At the LAK level, rock-salt zirconium nitride (Fm-3m, cubic) ((111) in-plane biaxial strain of -2.4%) shows a density of states within about 0.2 eV of the Fermi energy of 0.318 states/eV per atom, a ⟨vF⟩ of 10.12 10⁵ m/s and an average of the two in-plane principal stresses (tension taken as positive) of -10.94 GPa.
At the HSE06 hybrid DFT level, VMoGe4 (C2/m) (remark: without LO-TO splitting) shows a highest Γ-point phonon frequency of 293 cm-1.
According to r2SCAN meta-GGA, rhombohedral InBiTe2 (R3m, rhombohedral) (remark: doubtful) has a c-axis component of the lattice thermal conductivity tensor at 300 K of 0.330 W/(m K).
According to DFT-LDA, cubic cadmium telluride (+1.6% [110] uniaxial strain) (remark: without LO-TO splitting) has a highest Γ-point phonon frequency of 150 cm-1. Experiment gives unstrained CdTe (F-43m) a highest zone-centre phonon of 141 cm⁻¹ (Raman scattering).
According to HSE06 hybrid DFT, LaScCu2O2Te2 (P4mm) has a lowest optical phonon frequency at Γ (imaginary shown as negative) of 37.01 cm-1.
At the DFT (PBEsol) level, rhombohedral Hf2InN (R3m, rhombohedral) shows an unscreened plasma frequency along c of 3.059 eV, a directionally averaged resistivity–mean free path product of 17.16 10⁻¹⁶ Ω m², a ρ0λ within the basal plane of 15.44 10⁻¹⁶ Ω m², a ρ0λ along c of 22.10 10⁻¹⁶ Ω m², an energy per atom referenced to the P63/mmc structure of 15.47 meV per atom and a ν (Hill average) of 0.239.
At the DFT-LDA level, MgLa (P4/nmm) (remark: doubtful) shows a ⟨vF⟩ of 3.710 10⁵ m/s.
At the r2SCAN+D3(BJ)-ATM level, tetragonal Sr2YAgF8 (I4/mmm, tetragonal) shows an E_form of -3.8 eV atom⁻¹.
According to rev-vdW-DF2, SnPb2S2I2 (C2/m) has an E_form of -0.7 eV atom⁻¹.
At the r2SCAN meta-GGA level, monoclinic NaLiZnSeS (Cm, monoclinic) shows an orientationally averaged effective hole mass (harmonic average) of 0.709 m_0, a Voigt–Reuss–Hill shear modulus of 24.39 GPa, an aggregate Young's modulus Y (VRH) of 60.88 GPa, a highest zone-center phonon frequency of the computed cell of 444.9 cm-1, a mixing energy relative to NaLiZnSe2 and NaLiZnS2 in the P3m1 structure of 5.912 meV per atom and a ν (Hill average) of 0.248.
At the revTPSS level, rhombohedral NaTlSe2 (R-3m, rhombohedral) (remark: doubtful: the gap is so narrow that the bands may be inverted) shows an orientationally averaged effective hole mass (harmonic average) of 0.919 m_0.
According to DFT (PBEsol), monoclinic BaCa3MgTe5 (Cm, monoclinic) has a density of 4.759 g/cm3, an average nearest-neighbor distance of 3.091 Å, an a of 14.88 Å, a lattice constant b of 4.470 Å, a c lattice constant of 11.05 Å and a ∠(a, c) of the conventional cell of 119.2 deg.
According to HSE06 hybrid DFT, rhombohedral ordered BeS0.2Te0.8 (R3m, rhombohedral) has an a of 3.886 Å, a c lattice constant of 47.44 Å, a density of 4.718 g/cm3, an average nearest-neighbor distance of 2.330 Å, a distance from tellurium to the closest atom in its first coordination shell of 2.398 Å and a maximum first-shell Te–neighbour separation r_max of 2.438 Å.
At the DFT (PBEsol) level, orthorhombic ScGa2N3 (Imm2, orthorhombic) (remark: without LO-TO splitting) shows a highest Γ-point phonon frequency of 635 cm-1.
According to LAK, Sc2AsS (R-3m) has an E_form of -1.7 eV atom⁻¹.
At the HSE06 hybrid DFT level, tetragonal RbIn2ClBr2 (I4/mmm, tetragonal) shows a calculated direct gap Eg,dir of 2.546 eV, an orientationally averaged effective hole mass (harmonic average) of 0.434 m_0, a Voigt–Reuss–Hill shear modulus of 5.77 GPa, an aggregate Young's modulus Y (VRH) of 15.42 GPa, an elastic stiffness c11 of 24.27 GPa and an elastic stiffness c12 of 16.44 GPa.
At the HSE06 hybrid DFT level, tetragonal BaAu2GaGe (I-4m2, tetragonal) ((110) in-plane biaxial strain of -1.5%) (remark: without LO-TO splitting) shows a highest Γ-point phonon frequency of 170 cm-1.
According to vdW-DF-cx, monoclinic Pb2ZnSeS2 (C2/c, monoclinic) has a cell volume per atom of 24 Å³ per atom.
According to r2SCAN meta-GGA, orthorhombic potassium niobate ((010) in-plane biaxial strain of -1.6%) has a cell volume per atom of 13 Å³ per atom. As measured, unstrained KNbO3 (Amm2) has a volume of 12.94 Å³/atom (diffraction).
According to r2SCAN meta-GGA, tetragonal Zr2CuAl (I4/mmm, tetragonal) has a cell volume per atom of 18 Å³ per atom.
According to HSE06 hybrid DFT, tetragonal BaPt2Al2 (I4/mmm, tetragonal) has a lowest optical phonon frequency at Γ (imaginary shown as negative) of 82.27 cm-1.
At the r2SCAN meta-GGA level, CaNa2SiSTe3 (Cm) (on the lattice of CaAg2SiSTe3) shows a lowest optical phonon frequency at Γ (imaginary shown as negative) of 37.54 cm-1, an ε∞ (isotropic average) of 5.379 and a n_avg (long-wavelength limit, mean over directions) of 2.319.
According to MACE-MPA-0 (machine-learned potential), tetragonal Ca2SbBr (P4/mmm, tetragonal) has a cell volume per atom of 31 Å³ per atom.
According to DFT (PBEsol), MgNi3S4 (P-43m) (+3% shear strain between [001] and [110]) has a lowest optical phonon frequency at Γ (imaginary shown as negative) of 97.96 cm-1.
At the DFT (PBEsol) level, tetragonal CaZn2AlSi (I-4m2, tetragonal) shows a calculated electronic band gap of 0.0 eV.
According to DFT-LDA, tetragonal Cs2Na2SeTe (P4mm, tetragonal) (remark: without LO-TO splitting) has a highest Γ-point phonon frequency of 187 cm-1.
At the r2SCAN meta-GGA level, tetragonal Zr2TiGa (P4/mmm, tetragonal) shows a density of 6.531 g/cm3, an average nearest-neighbor distance of 2.985 Å, an a of 4.284 Å, a c lattice constant of 4.157 Å and a ⟨dNN⟩ (Ga site, 12-fold coordination) of 2.999 Å.
At the r2SCAN meta-GGA level, orthorhombic Hg3Zn2Al (Cmmm, orthorhombic) (remark: doubtful: two programs disagree under PBEsol) shows a lattice constant b of 15.45 Å.
According to PET-OMat-S (machine-learned potential), monoclinic Sr4AsI5 (C2/m, monoclinic) has a bulk modulus B0 of 14 GPa.
At the SCAN level, cubic FeSc3N (Pm-3m, cubic) shows an E_form of -0.8 eV atom⁻¹.
At the TASK level, trigonal ZrSn2S2Se4 (P3m1, trigonal) (+2.4% [0001] uniaxial strain) shows a calculated electronic band gap of 1.2 eV.
According to r2SCAN+D3(BJ)-ATM, antifluorite lithium oxide ((110) in-plane biaxial strain of +1.6%) (remark: without LO-TO splitting) has a highest Γ-point phonon frequency of 550 cm-1. Measurements on unstrained Li2O (antifluorite, Fm-3m) find a highest zone-centre phonon of 520 cm⁻¹ (powder, Raman spectroscopy).